When Cs4Cu2PBi (Amm2) is calculated with GGA-PBEsol (remark: without LO-TO splitting), the top optical phonon is 364 cm⁻¹.

We ran HSE on Au2SnP2 (P-3m1) and found that its calculated band gap is 0.00 eV.

When CuCo3TiTa (R3m) (+1.6% uniaxial strain parallel to [0001]) is calculated with r²SCAN, the mean transverse strain is -0.427 %.

We ran MACE-MPA-0 (machine-learned potential) on Cu5Rh (P-3m1) and found that its volume is 12.6 Å³ per atom.

We ran r²SCAN on CuFeAg2P2O8 (P-4) (+1.5% uniaxial strain parallel to [001]) and found that its mean transverse strain is -0.343 %.

We ran GGA-PBEsol on ZnTl2CdF6 (P4/mmm) (at 3 GPa) and found that its volume is 15.0 Å³ per atom.

Experimentally, unstrained ZnCu2GeSe4 (phase not stated) has a band gap of 1.63 eV (direct). When wurtz-stannite ZnCu2GeSe4 (under biaxial strain of +0.8% in the (100) plane) is calculated with r2SCANh, the calculated band gap is 0.80 eV.

When SrO2 (I4/mmm) (+2% uniaxial strain along [100]) is calculated with GGA-PBEsol, the energy relative to the unstrained cell is 2.390 meV/atom and the uniaxial stress, positive in tension is 2.805 GPa.

When Pt5V3 (P2/m) (lattice fixed to that of Mn3Pt5) is calculated with r²SCAN, the mean distance to the nearest neighbour is 2.679 Å and the mean distance from the V site to its 12 nearest neighbours is 2.750 Å.

When Au4W (I4/mmm) is calculated with SevenNet-l3i5 (machine-learned potential) (remark: doubtful: it relaxed to a cell whose proportions differ from the given one's by over 8%), the lowest optical phonon at the zone centre (negative if imaginary) is 26.37 cm⁻¹.

We ran r²SCAN on Au4Ag2Sn3 (C2/m) and found that its volume is 20.4 Å³ per atom.

We ran GGA-PBEsol on epsilon-Bi2O3 (Pccn) (under biaxial strain of -1.2% in the (001) plane) and found that its mean electron mass is 0.52 electron masses.

As measured, unstrained KNbO3 (Amm2) has a refractive index of 2.3. When KNbO3 (Pm-3m) (-1% uniaxial strain along [001]) is calculated with HSE, the onset of strong absorption (10 per μm) is 3.740 eV, the reflectance at 589 nm is 15.03 %, the refractive index at 589 nm is 2.266, the extinction coefficient at 589 nm is 0.000 and the refractive index at 193 nm is 2.145.

When LuNiZn4 (F-43m) is calculated with r²SCAN, the volume is 15.1 Å³ per atom.

We ran PET-OMat-S (machine-learned potential) on AlGa3In2As6 (P1) (C2-ordered, unlike-pair fraction 43%) and found that its volume is 25.6 Å³ per atom.

Experimentally, unstrained C (R-3m) has a volume of 8.74 Å³/atom (diffraction). We ran rev-vdW-DF2 on rhombohedral graphite (C) (R-3m) (-1% uniaxial strain parallel to [0001]) and found that its volume is 8.7 Å³ per atom.

When InAuAs2 (C2/m) (+1.6% biaxial strain in the (001) plane, other dimensions held) is calculated with PET-OMat-S (machine-learned potential), the energy relative to the unstrained cell is 4.867 meV/atom and the mean in-plane stress, positive in tension is 2.009 GPa.

When Cu3CrLa2P4 (P-4m2) is calculated with GGA-PBEsol, the density is 6.509 g/cm³, the mean distance to the nearest neighbour is 2.516 Å, the lattice constant a is 4.172 Å, the lattice constant c is 9.446 Å and the mean distance from the Cu site to its first shell of neighbours is 2.382 Å.

When Ge (R-3m) is calculated with HSE, the density of states within about 0.2 eV of the Fermi level is 0.412 states/eV per atom and the mean Fermi velocity is 15.51 10⁵ m/s.

When CuZrMg2 (Cmcm) is calculated with HSE, the calculated band gap is 0.00 eV.

When Zn5Hg3S6Se2 (P3m1) is calculated with Stillinger-Weber (force field), the bulk modulus is 79 GPa.

We ran r²SCAN on Hg4CoY5 (P4/mmm) (pressurized to 2 GPa) and found that its lattice constant a is 3.590 Å, its lattice constant c is 18.38 Å, its density is 9.153 g/cm³, its mean distance to the nearest neighbour is 3.116 Å, its shortest distance from Hg to its first shell of neighbours is 3.154 Å and its longest distance from Hg to its first shell of neighbours is 3.809 Å.

When NiCo6Ge (P-6m2) (+1.5% biaxial strain in the (0001) plane, other dimensions held) is calculated with GGA-PBEsol, the mean distance to the nearest neighbour is 2.475 Å, the shortest distance from Co to its first shell of neighbours is 2.472 Å and the longest distance from Co to its first shell of neighbours is 2.553 Å.

When WNb11 (Immm) is calculated with PET-MAD-S 1.6 (machine-learned potential), the volume is 18.0 Å³ per atom.